Simulation summary

hexagonal ordered Al0.25Ga0.75N [P-6m2]
functional: HSE06@PBE
theoretical smallest direct gap: 2.957 eV
measured: Al0.25Ga0.75N (alloy, P63mc): band gap = 3.95 eV (film, 106 nm, 300 K, spectroscopic ellipsometry)

monoclinic ordered Ge0.5Si2.5N4 [Pm], under biaxial strain of +1.5% in the (001) plane
functional: HSE06@PBE
theoretical smallest direct gap: 5.456 eV

monoclinic ordered In0.5Al0.5N [Cm], uniaxial strain ε = +1.2% along [010]
functional: HSE06@PBE
theoretical smallest direct gap: 2.255 eV
measured: In0.5Al0.5N (alloy, wurtzite, P63mc): optical gap = 2.56 eV (film, sputtered on sapphire, degenerate n-type 10^20-10^21 cm-3, Burstein-Moss shifted)

TiSn3Se8 [R-3m]
functional: HSEsol
theoretical smallest direct gap: 0.558 eV

rhombohedral SrAl2ZrO6 [R32]
functional: HSE06
theoretical smallest direct gap: 5.030 eV

monoclinic ordered CuIn0.75Ga0.25O2 [P2/m]
functional: r2SCAN0
theoretical smallest direct gap: 2.894 eV

Mg2CdGe3O6 [Cm]
functional: revPBE
theoretical smallest direct gap: 1.317 eV

orthorhombic ordered W0.25Mo0.75S2 [Pmm2], at 3 GPa
functional: HSE06@PBE
theoretical smallest direct gap: 1.822 eV

SnGeSe2, sheet, +1.2% biaxial strain in its plane
functional: GLLB-SC
theoretical smallest direct gap: 2.010 eV

monoclinic SnPtS4 [C2/m]
functional: optB88-vdW
theoretical smallest direct gap: 1.247 eV

AlB2P3 [P3m1]
functional: r2SCAN
theoretical smallest direct gap: 1.713 eV

orthorhombic ScTaO4 [Cmmm], under biaxial strain of -3% in the (100) plane
functional: GW (G0W0@PBE)
theoretical smallest direct gap: 4.120 eV

BaCdBiF [P4/nmm], -2% uniaxial strain along [001]
functional: PBEsol
remark: doubtful: the gap is so narrow that the bands may be crossed or inverted
theoretical smallest direct gap: 0.060 eV

cubic CsPbBr3
functional: GW (G0W0@LDA)
theoretical smallest direct gap: 2.480 eV

In2AlN3 [I-4m2]
functional: HSE03
theoretical smallest direct gap: 1.219 eV

rhombohedral ordered In0.75Al0.25N [R3m]
functional: r2SCAN
theoretical smallest direct gap: 0.376 eV

WSTe, freestanding sheet
functional: r2SCAN
theoretical smallest direct gap: 0.397 eV

orthorhombic Sc2AlN3 [Immm]
functional: HSE06
theoretical smallest direct gap: 2.878 eV

La2PbHfO6 [R-3], at 8 GPa
functional: r2SCAN
theoretical smallest direct gap: 2.691 eV

GeSi3O8 [Immm], -3% uniaxial strain along [010]
functional: LDA
theoretical smallest direct gap: 3.687 eV

triclinic ScInSnSiO7 [P1]
functional: HSE06
theoretical smallest direct gap: 4.659 eV

monoclinic ordered Sn0.25Ge0.75Se [Pm]
functional: HSE06@PBE
theoretical smallest direct gap: 1.185 eV

W3MoSe4Te4 [P3m1], -3% biaxial strain in the (0001) plane
functional: SCAN
theoretical smallest direct gap: 0.981 eV

trigonal In2GaAs3 [P3m1], +4.5% biaxial strain parallel to (0001), zero out-of-plane strain
functional: HSE06
theoretical smallest direct gap: 0.298 eV